Calculated properties

formula  symmetry  system  measured  theory  remark  result
ordered Cs₁.₅Rb₀.₅CuP  Pm  -  -  r²SCAN  without LO-TO splitting  ω_max(Γ) 340 cm^-1
strontium aluminum niobate (Sr₂AlNbO₆)  I4/m  -  -  r²SCAN  -  refractive index difference n_e − n_o 0.000
ScGa2AlN4  P-4m2  -  -  DFT-LDA  doubtful: it includes the strain energy of another functional's geometry  heat of formation -1.43 eV per atom
Ga₂Mg₃O₆  R3m  on the lattice of Mg3In2O6  -  evGW0@r2SCAN  -  calculated E_g (direct) 3.510 eV
Zn₂MgO₃  Pmm2  -  -  r²SCAN  -  lowest optical-branch frequency at the BZ center (negative for an imaginary mode) 71.19 cm^-1; mean κ_lat (T = 300 K) 28.56 W/m-K; mean phonon thermal conductivity κ_ph at 300 K, excluding phonon-isotope scattering 30.73 W/m-K
Sc2RuPd  P4/mmm  -  -  HSE  -  lowest optical-branch frequency at the BZ center (negative for an imaginary mode) 131.4 cm^-1
SnPb₂STeSe  C2  -  -  GGA-PBEsol  doubtful: it relaxed to a cell whose proportions differ from the given one's by over 8%  highest phonon frequency at q = 0 for the cell used in the calculation 170.7 cm^-1; formation energy referenced to the Imm2 phases of Pb₂SnSSe₂ and Pb₂SnSTe₂ 14.39 meV/atom
ordered Ga₀.₅Al₀.₅Bi  I4̄2d  -  -  GGA-PBEsol  -  elastic stiffness coefficient c44 27.55 GPa; Voigt-Reuss-Hill Poisson ratio ν_VRH 0.284; speed of sound (longitudinal, polycrystalline) 3.256 km/s; isotropic aggregate V_S 1.789 km/s; Debye characteristic temperature from elastic data 187.2 K
α-VSr₂O₄  I4/mmm  -  -  PBEsol+DMFT  -  largest lasting magnetic moment of any d shell in the paramagnetic regime 0.691 μ_B; maximum instantaneous local moment of a d shell 1.576 μ_B; m*/m_band 2.134
SnCu₂Ca₂  Cmmm  -  -  r²SCAN  doubtful: it relaxed to a cell whose proportions differ from the given one's by over 8%  bulk modulus B 52 GPa
VRuPtPd  Pmmm  -  -  r²SCAN  -  heat of formation -0.27 eV per atom
AgCsF₅  C2/m  -  -  GGA-PBEsol  -  DOS within ~0.2 eV of E_F 0.074 states/eV per atom
hexagonal boron nitride  -  +1.5% uniaxial strain along [1-100]  BN (hexagonal (layered), P63/mmc): smallest direct gap = 6.42 eV (film, 300 K, photocurrent excitation spectroscopy)  TASK  -  calculated E_g (direct) 6.227 eV
RbNaI2O6  Pm  -  -  GGA-PBEsol  -  volumetric mass density 4.344 g cm⁻³; average nearest-neighbor distance 2.009 Å; length of lattice vector a 4.437 Å; unit-cell edge length b 6.148 Å; conventional-cell β 94.29 deg; average Na-site bond length (12 nearest neighbors) 3.090 Å
NiFe₅  P4/mmm  +3% uniaxial strain along [001], other dimensions held  -  DFT-LDA  not the ground state  DOS within ~0.2 eV of E_F 0.902 states/eV per atom; spin polarization near the Fermi level -30.64 %; largest local spin magnetic moment μ_spin 2.495 μ_B
Al₄Sn₃InLa₂  Amm2  -  -  GGA-PBEsol  -  heat of formation -0.25 eV per atom